DFT results

| formula | symmetry | system | theory | remark | calculated E_gap [eV] | experiment |
|---|---|---|---|---|---|---|
| 4H-carborundum | - | - | LDA | - | 2.27 | band gap 3.23 eV (4H, 300 K) |
| zircon-type LuPO4 | I41/amd | - | PBE | - | 6.12 | band gap 8.27 eV (approximate value) |
| hexagonal-diamond Ge | P63/mmc | (11-20) surface, 4.1 Å film, hydrogen-capped | PBE | - | 2.64 | - |
| FeSi-type ruthenium monosilicide | - | (001) surface, film 7.1 angstroms in thickness | PBE0 | - | 0.00 | bulk RuSi (P213): band gap 0.31 eV (activated resistivity) |
| alpha-plumbous oxide | P4/nmm | - | LDA | - | 1.23 | band gap 1.9 eV (tetragonal alpha-PbO, optical measurement) |
| Ge3SSeTe | Cm | - | PBE | doubtful: the gap is so narrow that the bands may be crossed or inverted | 0.09 | - |
| intermetallic LiCdSn | P63/mmc | - | PBEsol | - | 0.00 | - |
| AlIn2GaAsP3 | Cm | - | PBEsol | - | 0.94 | - |
| Ge2SSe | Pmc21 | sheet, 2-layer slab | rev-vdW-DF2 | - | 1.14 | bulk Ge2SSe (alloy, Pnma): band gap 1.28 eV (optical absorption) |
| cubic NaTaO3 | Pm-3m | - | HSE06@PBE | - | 4.05 | NaTaO3 (perovskite, Pnma): band gap 4.0 eV (powder, diffuse reflectance) |
| alpha-calcium difluoride | - | - | HSE06@PBE | - | 9.21 | band gap 12.6 eV |
| CdIn2Se3S | P1 | - | PBEsol | - | 0.97 | - |
| rutile germanium(IV) oxide | - | (100) surface, film 13.3 angstroms in thickness | rSCAN | - | 2.60 | bulk GeO2 (rutile, P42/mnm): band gap 4.68 eV (10 K, optical absorption) |
| hafnium zirconium titanium nitride HfZrTiN3 | Imm2 | (010) surface, film 9.0 angstroms in thickness | r²SCAN+rVV10 | - | 0.00 | - |
| LuTaO4 (lutetium orthotantalate) | Cmmm | - | HSE06@PBE | - | 4.64 | - |
| PtSeTe | P3m1 | (11-20) surface, film 3.9 angstroms in thickness | PBE | - | 0.36 | - |
| W2SSe3 | Pmn21 | sheet, 2-layer slab | PBE+D3(BJ) | - | 1.21 | - |
| SnGe4STe4 | R3m | - | PBEsol | - | 0.42 | - |
| Nb2W2S5Se3 | Pm | - | r²SCAN+D3(BJ) | - | 0.00 | - |
| B1 zinc monoxide | - | - | LDA | - | 0.92 | ZnO (wurtzite, P63mc): band gap 3.2 eV |
| Al2TeSe | R3m | sheet, 2 layers | PBE+D3(BJ) | - | 1.40 | - |
| TiSiO4 (titanium orthosilicate) | Pmn21 | - | PBEsol | - | 1.60 | - |
| CdO | Fm-3m | (110) surface, 15.2 Å film | PBE | - | 0.00 | bulk CdO (rocksalt, Fm-3m): band gap 0.84 eV (300 K, indirect) |
| alpha-NaFeO2-type potassium bismuth disulfide | - | (11-20) surface, film 12.3 angstroms in thickness | LDA | - | 1.77 | bulk KBiS2 (R-3m): band gap 1.55 eV (powder, diffuse reflectance) |